CoNi4Cu3(11-20) surface (P3m1, No. 156), 6.2 Å thick film by PBEsol -> magnetization M 0.52 μB/atom
Li3TbBi2 (P-3m1, No. 164) by r2SCAN -> magnetization M 0.99 μB/atom
In2Ga3AsSb4 (Cm), neutral Ga-on-In antisite (next to 3 As and 1 Sb), 30-atom cell, from the pure elements by LDA (remark: doubtful: it includes the strain energy of another functional's geometry) -> formation energy E_f 0.16 eV
In4Ga3P6As (Cm, No. 8), Ga_In^0 (site 4 of 4), 42 atoms per supercell, pure elements as reference by HSE06 (remark: doubtful: it includes the strain energy of another functional's geometry) -> formation energy E_f -0.46 eV
Ba2CaMg3 (P4/mmm), Hf substituting for Ca, 1 in 4 by HISS -> D(E) averaged from about 0.4 eV below to about 0.4 eV above EF 0.777 states/eV per atom
ZrGeO4 (P21/c), (010) surface, 4.7 Å film by PBEsol -> calculated smallest direct gap 2.881 eV
Zr2N (I41/amd), (110) surface, 7.9 Å film by vdW-DF -> D(E) averaged from about 0.2 eV below to about 0.2 eV above EF 0.790 states/eV per atom
Pt2AuSn4 (R-3m, No. 166) by HSE06 -> calculated band gap Eg 0.00 eV
CuAl3P2Se2 (P-4m2, No. 115) by r2SCAN -> unit-cell edge length a 3.892 Å, lattice constant c 11.12 Å
Zr3Pt2AuAl3(10-10) surface (P-62m, No. 189), 17.7 Å thick film by PET-MAD-S 1.6 (machine-learned potential) -> γ_surf 2.11 J/m^2
Rb2As3 (Fmmm, No. 69), Cu_i^0, 30-atom simulation cell, Rb-rich chemical potentials by TM (remark: doubtful: it includes the strain energy of another functional's geometry) -> formation energy E_f 1.57 eV
Rh6Zn5B(010) surface (Immm, No. 71), 8.9 Å thick film by r2SCAN+SOC -> work function 4.32 eV
VNiGa(110) surface (I4mm, No. 107), 15.1 Å thick film by r2SCAN -> D(E) averaged from about 0.2 eV below to about 0.2 eV above EF 0.805 states/eV per atom
Sn2HgS3 (I4/mmm, No. 139) by r2SCAN-L (remark: doubtful: it includes the strain energy of another functional's geometry) -> E_form -0.31 eV per atom
TiCu2 (Cmcm), (010) surface, 9.0 Å film by HSEsol (remark: doubtful: it includes the strain energy of another functional's geometry) -> γ_surf 2.01 J/m^2
Ba5Ta4O15 (P-3m1), Ge substituting for O (site 3 of 3), 1 in 15 by r2SCAN (remark: doubtful: the moment doesn't fit the electron count, so bands are partly filled on this k-mesh) -> net magnetic moment of the simulation cell (spin only) 1.5 μB, largest on-site spin moment 0.573 μB
MgRh3In2 (P-3m1), (10-10) surface, 11.6 Å film by r2SCAN -> D(E) averaged from about 0.2 eV below to about 0.2 eV above EF 0.396 states/eV per atom
CsMnVCl6 (P312), (11-20) surface, 12.6 Å film by PBEsol -> work function 5.26 eV
Li2Nb2Se3S(11-20) surface (P3m1, No. 156), 8.6 Å thick film by HISS -> calculated smallest direct gap 0.690 eV
ScPt2Zn(10-10) surface (P6_3/mmc, No. 194), 11.1 Å thick film by HSE06 (remark: doubtful: it includes the strain energy of another functional's geometry) -> γ_surf 1.94 J/m^2
Sc8BiSbSe6 (Cmmm) by PBEsol -> V/N 21.2 Å^3/atom
InGaS3 (P6_1, No. 169), Cl_S (site 2 of 3), 1 out of 18 by r2SCAN+D4 -> net magnetic moment of the simulation cell (spin only) 1 μB, largest on-site spin moment 0.287 μB
MnIr4(110) surface (I4/m, No. 87), 12.7 Å thick film by HISS (remark: not the ground state) -> work function 5.08 eV
lacunar spinel V4GaS8(001) surface (F-43m, No. 216), 9.5 Å thick film by PBEsol -> calculated band gap Eg 0.00 eV [experimental value: bulk V4GaS8 (cubic lacunar spinel, F-43m): band gap = 0.26 eV (single crystal, 300 K, infrared reflectivity)]